Calculated properties

optB86b-vdW predicts that a (0001)-oriented surface of rhombohedral Ir2CoAl4 in R-3m (19.9-Å-thick slab) has a calculated band gap of 0.00 eV.

r2SCAN+SOC predicts that the (100) surface of Mg3Rh2Zn4 in C2/m (8.3 Å film) has a calculated band gap of 0.00 eV.

r2SCAN+SOC predicts that the (11-20) surface of BaHfAs2 in R-3m (10.0 Å film) has a calculated band gap of 0.00 eV.

HSEsol gives a (100)-oriented surface of monoclinic W2Co3Pt4 in C2/m (12.1-Å-thick slab) a calculated band gap of 0.00 eV.

PBEsol predicts that TaCuZn2 in P4mm has a calculated band gap of 0.00 eV.

r2SCAN gives a (100)-oriented surface of orthorhombic CdZn3S4 in Pmn2_1 (9.6-Å-thick slab) a calculated band gap of 2.71 eV. In experiments on Cd0.25Zn0.75S (alloy, P63mc), the band gap is 3.2 eV (film, optical absorption).

HSE06 predicts that monoclinic CuInGeSe4 in C2 has a calculated band gap of 1.88 eV. In the lab, CuInGeSe4 (tetragonal) shows a band gap of 1.26 eV.

HSEsol predicts that monoclinic TlCuTiTe3 in P2_1/m has a calculated band gap of 0.54 eV.